Simulation summary

Calculations on As-site P in chalcopyrite zinc germanium arsenide (1 of 16 replaced) with PBE yield a lattice parameter a of 5.743 Å, a unit-cell edge length c of 11.30 Å, an average of the 4 shortest interatomic distances from the doping site of 2.398 Å and a relative change in volume per atom of -0.940 %.
With PBE, we obtain for CoNiSi2 [Pmn21, #31] a lattice parameter a of 3.159 Å, a unit-cell edge length b of 5.221 Å, a unit-cell edge length c of 5.801 Å, a ρ_calc of 6.033 g/cm3, a mean nearest-neighbour distance of 2.278 Å and a shortest interatomic distance of 2.264 Å.
With PBE, we obtain for AlN6Sc4Y [C2, #5] a lattice parameter a of 5.550 Å, a unit-cell edge length b of 9.613 Å, a unit-cell edge length c of 5.546 Å and a lattice angle β of the conventional cell of 109.5 degrees.
With PBEsol, we obtain for Zn5S3Te2 [C2] a lattice parameter a of 12.57 Å, a unit-cell edge length b of 5.635 Å, a unit-cell edge length c of 8.899 Å, a ρ_calc of 5.043 g/cm3, a mean nearest-neighbour distance of 2.386 Å and a lattice angle β of the conventional cell of 134.9 degrees.
With r2SCAN, we obtain for a two-dimensional crystal of Se6TaTi2 a lattice parameter a of 3.545 Å, a unit-cell edge length b of 18.43 Å and an out-of-plane distance between the outermost atoms of 3.144 Å.
Calculations on CsCl-type rubidium bromide with PBEsol yield a lattice parameter a of 4.085 Å, a ρ_calc of 4.028 g/cm3, a mean nearest-neighbour distance of 3.538 Å and a shortest interatomic distance of 3.538 Å. As measured, RbBr (Fm-3m) has a density of 3.35 g/cm³ (single crystal, 300 K).
With PBE, we obtain for cubic GaMo4S8 a lattice parameter a of 9.814 Å. Measurements on it find a = 9.74 Å (diffraction).
Calculations on Mn-site In in CdMnS2 [R3m, #160] (25% In doping) with PBEsol yield a lattice parameter a of 4.073 Å, a unit-cell edge length c of 19.37 Å, an average of the 4 shortest interatomic distances from the doping site of 2.571 Å and a relative change in volume per atom of 1.522 %.
Calculations on W4Ge3Si5 [Amm2] with PBEsol yield a lattice parameter a of 9.178 Å, a unit-cell edge length b of 4.590 Å and a unit-cell edge length c of 7.965 Å.
With r2SCAN, we obtain for S-site Cl (3-fold site) in C2Ge3S2 [P3, #143] (1 of 8 replaced) a lattice parameter a of 9.867 Å, a unit-cell edge length c of 3.305 Å, an average of the 3 shortest interatomic distances from the doping site of 2.583 Å and a relative change in volume per atom of 2.054 %.
With PBE, we obtain for Al-site Sc (site 1 of 5) in Al5GaN3P3 [Cm, #8] (1 of 15 replaced) a lattice parameter a of 12.70 Å, a unit-cell edge length b of 3.567 Å, a unit-cell edge length c of 8.564 Å, an average of the 3 shortest interatomic distances from the doping site of 2.153 Å and a relative change in volume per atom of 1.530 %.
Calculations on HfRe2 [P63/mmc, #194] with PBEsol yield a lattice parameter a of 5.219 Å, a unit-cell edge length c of 8.554 Å, a ρ_calc of 18.14 g/cm3, a mean nearest-neighbour distance of 2.717 Å and a shortest interatomic distance of 2.527 Å. Measurements on it find a = 5.254, c = 8.6 Å (C14).